First-principles data

Compound	Symmetry	Case	experiment	Method	Remark	Result
tetragonal YSi2VO8	#119	lattice parameters set to InSi2VO8 values	-	mBJ	doubtful	electron effective mass m* 5.49 m_e
rhombohedral ordered Sb2Se0.5Te2.5	#166	ε_biax = -2.25% in the (001) plane, all other strains zero	-	HSE06	-	calculated band gap Eg 0.00 eV
tetragonal Hf3NbO8 (hafnium niobium oxide)	#115	(110) in-plane biaxial strain of +0.8%	-	r2SCAN	-	lattice parameter a 3.566 Å; cell parameter along the c axis 10.36 Å; density ρ 9.539 g/cm3; nearest-neighbor distance averaged over all atoms 2.045 Å; shortest center-to-vertex distance in the Nb coordination polyhedron 2.033 Å; longest center-to-vertex distance in the Nb coordination polyhedron 2.033 Å
orthorhombic BiSbTe3	#26	-	-	PET-OMAD-S+D3(BJ) (machine-learned potential)	-	bulk modulus B0 38 GPa
TaNbO5	P2/m	-1.5% biaxial strain in the (100) plane	-	CHGNet 0.3.0 (machine-learned potential)	-	mean atomic volume 17.8 Å^3/atom
orthorhombic MnCoNi6 intermetallic	#25	+2% [010] uniaxial strain	-	MEAM (force field)	-	mean atomic volume 11.3 Å^3/atom
monoclinic GaB3N3P	#8	-	-	PBE+D3(BJ)	-	formation energy from the elements -0.36 eV per atom
trigonal InGa2Sb2Bi	#156	-	-	PBEsol	-	formation energy from the elements -0.04 eV per atom
rutile GeO2	#136	(001) in-plane biaxial strain of -3%	-	LAK	-	electron effective mass m* 0.26 m_e
TiTaSi4	F222	-	-	PBEsol	-	formation energy from the elements -0.63 eV per atom
trigonal Mg2ZnO3 (magnesium zinc oxide)	#164	-	-	PBEsol	-	electron effective mass m* 0.31 m_e
defect chalcopyrite Ga2HgS4	-	-	volume 22.21 Å³/atom (diffraction)	WC	-	mean atomic volume 22.5 Å^3/atom
cubic ScN	-	(001) in-plane biaxial strain of +2%	-	SevenNet-l3i5 (machine-learned potential)	-	strain energy 11.00 meV/atom; average in-plane stress (tensile positive) 7.298 GPa
tetragonal ordered GaP0.6As0.4	#119	-	-	LDA	-	mean atomic volume 20.7 Å^3/atom
FeAu2Ni	P4/mmm	-	-	r2SCAN	doubtful: it includes the strain energy of another functional's geometry	formation energy from the elements 0.10 eV per atom
scheelite-type ZrGeO4	-	+1.5% [001] uniaxial strain	-	GLLB-SC	-	electron effective mass m* 0.85 m_e
trigonal EuCdZnP2 (europium cadmium zinc phosphide)	#156	-	-	PBEsol	-	total magnetic moment per atom 1.40 μB/atom
orthorhombic Fe2TiO5 (iron titanium oxide)	#36	-	Fe2TiO5 (C2/c): volume 10.43 Å³/atom (diffraction)	rigid-ion Morse (force field)	-	mean atomic volume 11.1 Å^3/atom
cubic Na3As (sodium arsenide)	#225	-1.5% [110] uniaxial strain	-	GW (G0W0@PBE)	-	calculated Eg^dir 0.725 eV
hexagonal LuAuGe (lutetium gold germanide)	#186	+1% [0001] uniaxial strain	-	SCAN	-	strain energy 0.614 meV/atom; uniaxial tensile stress (negative in compression) 1.043 GPa
fcc Au	-	-	-	PBE	-	D(E) averaged from about 0.4 eV below to about 0.4 eV above EF 0.282 states/eV per atom
orthorhombic WHfSe4 (tungsten hafnium selenide)	#31	-	-	LAK	-	calculated band gap Eg 0.00 eV
Cu4NCl	P-43m	-	-	PBE+U	-	mh* (harmonic average over directions) 0.982 m_e
ordered AlSe0.5S0.5	-	two-dimensional structure	-	PBE+D4	-	average two-dimensional elastic modulus E2D 79.21 N/m
theta-Al2O3	-	(001) in-plane biaxial strain of -1.5%	unstrained Al2O3 (α, R-3c): band gap 8.8 eV (300 K)	PBEsol	-	calculated Eg^dir 5.048 eV
orthorhombic WTeO3Se3	#35	at 1 gigapascals	-	PBE	-	calculated band gap Eg 0.00 eV
4H diamond (C)	-	-	C (lonsdaleite, P63/mmc): density 3.51 g/cm³	PBEsol	-	density ρ 3.541 g/cm3; nearest-neighbor distance averaged over all atoms 1.538 Å; lattice parameter a 2.508 Å; cell parameter along the c axis 8.273 Å; ⟨dNN⟩ (C site, 4-fold coordination) 1.541 Å
fcc Ni	-	-	shear modulus 73 GPa (approximate, sample dependent), Young's modulus 214 GPa (fcc), C11 244 GPa (fcc, single crystal)	PBE+rVV10L	-	D(E) averaged from about 0.2 eV below to about 0.2 eV above EF 1.673 states/eV per atom; ⟨vF⟩ 2.793 10⁵ m/s; spin polarization around the Fermi energy -79.27 %; modulus of rigidity (Hill average) 97.98 GPa; E_Hill 253.7 GPa; elastic stiffness constant C11 285.7 GPa
SC16 GaAs	-	at 2 gigapascals	GaAs (cubic, F-43m) at ambient pressure: density 5.32 g/cm³ (298 K)	PBEsol	-	lattice parameter a 6.866 Å; density ρ 5.937 g/cm3; nearest-neighbor distance averaged over all atoms 2.417 Å; shortest center-to-vertex distance in the As coordination polyhedron 2.417 Å; longest center-to-vertex distance in the As coordination polyhedron 2.473 Å; change in cell volume -2.728 %
monoclinic Sn3CdZnSe5 (tin cadmium zinc selenide)	#8	-	-	PET-MAD-S 1.6 (machine-learned potential)	-	mean atomic volume 25.5 Å^3/atom
hexagonal NbAs (niobium arsenide)	#187	-	-	PBE	-	D(E) averaged from about 0.2 eV below to about 0.2 eV above EF 0.195 states/eV per atom
cubic V4CN3	#221	-2.4% [001] uniaxial strain	-	PET-OMat-S (machine-learned potential)	-	strain energy 9.229 meV/atom; uniaxial tensile stress (negative in compression) -14.33 GPa